When HgCd3ZnTe5 (R3m) is calculated with LDA, the average volume per atom is 32.2 Å^3/atom.

When orthorhombic cyanogen (Pbca) (at 2 GPa) is calculated with RS-DDH, the calculated Eg (direct) is 7.632 eV.

When tetragonal CaTi2Au3 (P4/mmm) is calculated with PBEsol, the total magnetic moment per atom is 0.22 μB/atom.

When SrZnSbH (P3m1) is calculated with LDA, the average volume per atom is 19.7 Å^3/atom.

When Hg4Zn2S3Se3 (P3m1) is calculated with LDA, the E_form is -0.38 eV per atom.

We ran rVV10 on cubic tin(IV) fluoride (I-43m) (at 6 GPa) and found that its average volume per atom is 12.1 Å^3/atom. Measurements on SnF4 (I4/mmm) at ambient pressure find a volume of 13.01 Å³/atom (diffraction).

We ran TM on tetragonal TiNiPd2 (P4/mmm) and found that its electronic density of states near the Fermi level (within about 0.2 eV) is 0.498 states/eV per atom and its mean magnitude of the group velocity on the Fermi surface is 2.109 10⁵ m/s.

We ran HISS on InY4Zn2Al (R-3m) and found that its electronic density of states near the Fermi level (within about 0.2 eV) is 0.423 states/eV per atom.

When rhombohedral In2Al2As3Sb (R3m) (+2% uniaxial strain along [1-100]) is calculated with r²SCAN, the energy difference ΔE with respect to the unstrained lattice is 2.785 meV per atom and the σ (uniaxial, tension positive) is 1.673 GPa.

We ran PBEsol on tetragonal GeSi2 (I-4m2) (-2.4% uniaxial strain along [001]) and found that its average volume per atom is 20.6 Å^3/atom.

We ran PET-OMat-S (machine-learned potential) on tetragonal Ba2TiS2Se2 (I4/mmm) and found that its average volume per atom is 27.4 Å^3/atom.

When cubic TaCo2In (Fm-3m) (on the lattice of TaRu2In) is calculated with HSE12s (remark: doubtful), the wavenumber of the lowest-lying optical phonon at the Brillouin zone centre (negative if imaginary) is 147.2 cm⁻¹.

When rhombohedral KIrSe2 (R3m) is calculated with PBEsol (remark: doubtful), the orientationally averaged electronic relative permittivity εr,∞ is 10.61, the lattice thermal conductivity at 300 K, averaged over x, y and z is 7.024 W/m-K, the 300 K lattice thermal conductivity (LTC) transverse to the c axis is 9.709 W/m-K, the κL,c(300 K) is 1.655 W/m-K, the lattice thermal conductivity (κxx + κyy + κzz)/3 at 300 K with one isotope per element is 7.138 W/m-K and the direction-averaged n(0) is 3.258.

We ran HSE06 on tetragonal Ba2HFCl2 (P-4m2) and found that its average volume per atom is 23.4 Å^3/atom.

When tetragonal BaLuTe2 (P4/mmm) is calculated with MACE-MPA-0 (machine-learned potential), the wavenumber of the lowest-lying optical phonon at the Brillouin zone centre (negative if imaginary) is -29.10 cm⁻¹.

When Zn5S4Se (I-4) is calculated with LDA, the average volume per atom is 19.3 Å^3/atom.

We ran r²SCAN on Pb5SSe4 (I4/mmm) and found that its conduction-band effective mass is 0.16 m₀.

When monoclinic Ca2AgCuS4 (C2/m) is calculated with PBEsol, the average volume per atom is 20.3 Å^3/atom.

When tetragonal BeCdGe2P4 (I-4) is calculated with r²SCAN, the conduction-band effective mass is 0.27 m₀.

We ran HSE06 on tetragonal EuCo2Ge2 (I4/mmm) and found that its calculated bandgap energy is 0.00 eV.

We ran HSE06 on BaCaBeSb2 (Cmc21) and found that its calculated bandgap energy is 0.64 eV.

We ran LDA on tetragonal GaRh3 (I4/mmm) and found that its electronic density of states near the Fermi level (within about 0.2 eV) is 0.816 states/eV per atom and its mean magnitude of the group velocity on the Fermi surface is 2.274 10⁵ m/s.

We ran r²SCAN+SOC on CaPdAg4 (F-43m) and found that its E_form is -0.19 eV per atom.

When Ge (Cmcm) is calculated with HSE06, the calculated bandgap energy is 0.00 eV.

When Cu2ZnSnS4 (I-42m) (+3% uniaxial strain along [100]) is calculated with PET-OMat-S (machine-learned potential), the lattice thermal conductivity at 300 K, averaged over x, y and z is 7.909 W/m-K, the 300 K lattice thermal conductivity (LTC) transverse to the c axis is 8.466 W/m-K, the κL,c(300 K) is 6.795 W/m-K and the lattice thermal conductivity (κxx + κyy + κzz)/3 at 300 K with one isotope per element is 7.993 W/m-K. In experiments on unstrained Cu2ZnSnS4 (I-42m), the thermal conductivity is 3 W/(m K) (300 K, measured total conductivity of a poor electrical conductor).

When BaSr2S3 (Immm) is calculated with PET-OMAD-S (machine-learned potential), the average volume per atom is 29.8 Å^3/atom.

We ran SCAN+rVV10 on hexagonal FrLuS2 (P63/mmc) and found that its E_form is -2.08 eV per atom.

We ran r²SCAN on cubic ordered Mg0.25Cd0.75Se (P-43m) and found that its calculated density is 4.991 g/cm^3, its average nearest-neighbor distance ⟨dNN⟩ is 2.607 Å, its a is 6.086 Å and its mean bond length between the Se site and its 4 nearest neighbours is 2.636 Å.

When TiV2O4 (Imma) is calculated with r²SCAN (remark: without LO-TO splitting), the highest optical phonon frequency at Γ is 658 cm⁻¹.

When tetragonal ZrAuAg2 (I-4m2) is calculated with PET-OMAD-S (machine-learned potential), the average volume per atom is 17.8 Å^3/atom.

We ran HSE06 on ScAl3N4 (Amm2) and found that its avg. distance from Sc to its 4 NNs is 2.048 Å.

When trigonal KScS2 (P-3m1) is calculated with LDA, the average volume per atom is 21.6 Å^3/atom. Measurements on KScS2 (R-3m) find a volume of 22.76 Å³/atom (292 K, diffraction).